## LaScGa4 (P6/mmm, no. 191)
SevenNet-0 (machine-learned potential) results
elastic constant C44: 20.54 GPa
Poisson's ratio (Hill average): 0.388
longitudinal speed of sound in a polycrystal: 3.829 km/s
transverse speed of sound in a polycrystal: 1.640 km/s
elastic Debye temperature: 201.1 K

## Sc2CuAgSn2S6 (Cm, no. 8)
r²SCAN results
shortest distance from Cu to its first shell of neighbours: 2.276 Å
longest distance from Cu to its first shell of neighbours: 2.373 Å

## Ba2Sb2S5 (P21/c, no. 14)
r²SCAN results
density: 4.326 g/cm³
mean distance to the nearest neighbour: 2.617 Å
lattice constant a: 8.560 Å
lattice constant b: 9.060 Å
lattice constant c: 6.822 Å
β of the conventional cell: 100.1 °

## AgAuS (P21/m, no. 11), under biaxial strain of +2% in the (100) plane
r2SCAN+D3(BJ) results
lowest optical phonon at the zone centre (negative if imaginary): 12.84 cm⁻¹

## Li3Hf2ZrSe6 (P-31m, no. 162)
GGA-PBEsol results
volume: 19.2 Å³/atom

## AlSeCl7 (P1), at 4 GPa
vdW-DF3-opt1 results
calculated smallest direct gap: 2.878 eV

## MoSe3 (Imma, no. 74)
TASK results
density of states within about 0.2 eV of the Fermi level: 0.599 states/eV per atom

## Ag2La3In (P4/mmm)
r2SCAN+rVV10 results
formation energy: -0.38 eV/atom

## GaAlTe2 (P-6m2, no. 187)
rVV10 results
remark: without LO-TO splitting
highest zone-center phonon frequency: 418 cm-1

## HgZn5S6 (P3m1, no. 156)
PET-MAD-S 1.6+D3(BJ) (machine-learned potential) results
formation energy: -0.91 eV/atom

## MgCd2S3 (Immm), +4.5% shear strain between [010] and [001]
r²SCAN results
lowest optical phonon at the zone centre (negative if imaginary): 82.34 cm⁻¹
mean lattice thermal conductivity at 300 K: 2.681 W/(m K)
mean lattice thermal conductivity at 300 K with a single isotope of each element: 2.692 W/(m K)

## Rh2In3 (P-3m1, no. 164), uniaxial [0001] strain of -2.4%, laterally clamped
DFT-LDA results
density of states within about 0.2 eV of the Fermi level: 0.627 states/eV per atom
energy relative to the unstrained cell: 9.790 meV/atom
uniaxial stress, positive in tension: -7.332 GPa

## ZrNbAl4 (F-43m, no. 216), under biaxial strain of +1% in the (001) plane, other dimensions fixed
GGA-PBEsol results
density of states within about 0.2 eV of the Fermi level: 0.394 states/eV per atom
energy relative to the unstrained cell: 3.357 meV/atom
mean in-plane stress, positive in tension: 3.178 GPa

## MgSnBr6 (R-3, no. 148)
GGA-PBEsol results
lowest optical phonon at the zone centre (negative if imaginary): 47.37 cm⁻¹

## Sr4Sn2SiGe3 (Cm, no. 8)
r²SCAN results
volume: 28.0 Å³/atom

## MnZnSn (P4/nmm, no. 129)
r²SCAN results
remark: not the ground state
volume: 18.3 Å³/atom

## Ta2Nb3WC6 (P3m1)
r²SCAN results
density: 11.23 g/cm³
mean distance to the nearest neighbour: 2.218 Å
lattice constant a: 3.150 Å
lattice constant c: 15.43 Å
mean distance from the W site to its 6 nearest neighbours: 2.195 Å

## Ba2ZnNAs (P21/m, no. 11)
r²SCAN results
lattice constant a: 7.157 Å
lattice constant b: 4.190 Å
lattice constant c: 9.199 Å
density: 5.447 g/cm³
mean distance to the nearest neighbour: 2.356 Å
β of the conventional cell: 108.5 °

## body-centered cubic Mo, ε_[110] = +1%, uniaxial
GGA-PBEsol results
electron-phonon coupling constant λ: 0.429
electrons' mean free path at 300 K: 12.64 nm
experiment: unstrained Mo (bcc, Im-3m): electron–phonon coupling constant = 0.41

## NaHS (P21/m, no. 11)
r²SCAN results
lowest optical phonon at the zone centre (negative if imaginary): 83.92 cm⁻¹
mean electronic relative permittivity: 3.115
long-wavelength refractive index (mean over directions): 1.765

## NbSe2 (P42/mnm, no. 136), at 2.5 GPa
HSE results
calculated band gap: 0.00 eV
experiment: NbSe2 (P63/mmc) at ambient pressure: band gap = 0 eV (a metal, no gap)

## A15 Mo3Al
HISS results
calculated band gap: 0.00 eV
experiment: band gap = 0 eV (a metal, no gap)

## InAl5As6 (C222, no. 21)
PET-OMat-S+D3(BJ) (machine-learned potential) results
remark: without LO-TO splitting
highest zone-center phonon frequency: 383 cm-1

## MgZn4S5 (R3m, no. 160)
GGA-PBEsol results
formation energy: -0.92 eV/atom

## GaSbS2 (P2/c, no. 13)
BEEF-vdW results
formation energy: -0.39 eV/atom

## V3Se2 (I4/mmm, no. 139)
rVV10 results
density of states within about 0.2 eV of the Fermi level: 0.693 states/eV per atom
shear modulus (Hill average): 34.47 GPa
Young's modulus (Hill average): 88.72 GPa
elastic constant C11: 240.5 GPa
elastic constant C12: 70.56 GPa
elastic constant C13: 17.27 GPa

## CrFe4Pt (F-43m, no. 216)
rVV10 results
remark: doubtful
volume: 12.6 Å³/atom

## InY2Ag (P4/mmm)
vdW-DF3-opt1 results
volume: 24.3 Å³/atom

## Sr4SnP (P4/mmm)
PET-MAD-S 1.6 (machine-learned potential) results
elastic constant C44: 6.53 GPa
Poisson's ratio (Hill average): 0.318
longitudinal speed of sound in a polycrystal: 3.515 km/s
transverse speed of sound in a polycrystal: 1.816 km/s
elastic Debye temperature: 181.8 K

## HfO2 (P42/nmc, no. 137), uniaxial [110] strain of +2%, laterally clamped
TASK results
calculated smallest direct gap: 5.930 eV
experiment: unstrained HfO2 (phase not stated): smallest direct gap = 5.9 eV

## SnZnS2 (R-3m, no. 166)
MACE-MPA-0 (machine-learned potential) results
volume: 20.6 Å³/atom

## MgGeZn2S4 (Pmm2, no. 25)
r²SCAN results
formation energy: -0.81 eV/atom